First-principles data

[RPBE] β-GeTe: cell volume per atom = 28 Å³ per atom; vs experiment: volume = 27.27 Å³/atom (diffraction)
[HSEsol] orthorhombic LaTe₃ [No. 63]: cell volume per atom = 31 Å³ per atom
[BEEF-vdW] Heusler Ni₂NbGa [No. 225]: cell volume per atom = 14 Å³ per atom
[rVV10] rhombohedral TiF₃: cell volume per atom = 15 Å³ per atom; vs experiment: volume = 14.53 Å³/atom (diffraction)